With AM05, we obtain for the O2Pb (0 0 1) surface (Pnma) (14.1 Å film) (remark: doubtful: the cells may differ in a second way, such as a distortion that only some of them made, so their differences needn't come from the stated change) an ionization energy of 7.7 eV. With r²SCAN+rVV10, we obtain for the CrW3 (1 1 0) surface (Fm-3m) (4.4 Å film) a work function of 4.7 eV. With HSE12, we obtain for ScZr2Al (P4/mmm) a bulk modulus of 89 GPa. Calculations on BaN4WZr (P21/m) with HSE06 yield a theoretical widest gap near the Fermi level of 2.856 eV and a theoretical gap between filled and empty levels of 2.856 eV. With r2SCAN, we obtain for a Te_S center in AlCu3S4 (I-42m) (1 in 16) a lattice constant a of 5.252 Å, a lattice constant c of 10.63 Å, a mean distance from the doped site to its 4 nearest neighbours of 2.555 Å and a change in volume per atom of 2.360 %. Calculations on Ba2MgBi2 (Cmc21) with PBEsol yield a theoretical widest gap near the Fermi level of 0.491 eV and a theoretical gap between filled and empty levels of 0.491 eV. With r²SCAN+D4, we obtain for the GaNO2Zn2 (1 0 0) surface (Cmc21) (14.4 Å film) a surface energy of 1.1 J/m². Calculations on the Nb5Ru6Ta (0 0 1) surface (Immm) (12.6 Å film) with MACE-MPA-0 (machine-learned potential) yield a surface energy of 2.2 J/m². With PBEsol, we obtain for Cr substituting for Te (3-fold site) in β-As2Te3 (R-3m) (1 in 21) (remark: doubtful: it includes the strain energy of another functional's geometry) a substitution energy of 1.6 eV. With SevenNet-0 (machine-learned potential), we obtain for an Au_Ag center in AgBC4N4 (P-43m) (1 in 4) a substitution energy of 0.6 eV. With r2SCAN, we obtain for the Cu4PdZn5 (1 1 0) surface (P4/mmm) (8.3 Å film) (remark: doubtful: the cells may differ in a second way, such as a distortion that only some of them made, so their differences needn't come from the stated change) a surface energy of 1.4 J/m². Calculations on HfMoO5 (Pm) with LDA yield a formation energy of -2.9 eV per atom. Calculations on a (110) film of V4WRu (about 8 Å thick) with LDA yield a work function of 4.9 eV. Calculations on a Cr_Si center (site 2 of 2) in two-layer pseudowollastonite (CaO3Si) (1 in 6) with HSE06 yield a substitution energy of 3.6 eV. Experiment gives undoped BaI4O12Pd (P1) a band gap of 1.97 eV (UV-vis diffuse reflectance). With HSE06, we obtain for a F_O center (site 4 of 12) in BaI4O12Pd (P1) (4.17% F) a theoretical widest gap near the Fermi level of 1.752 eV, a theoretical gap between filled and empty levels of 1.752 eV and a net spin moment of the cell of 1 μB. Calculations on a Pb_Ga center (site 1 of 2) in CdGa2Se2Te2 (P1) (10% Pb) with r2SCAN yield a net spin moment of the cell of 1 μB and a largest spin moment on one atom of 0.144 μB.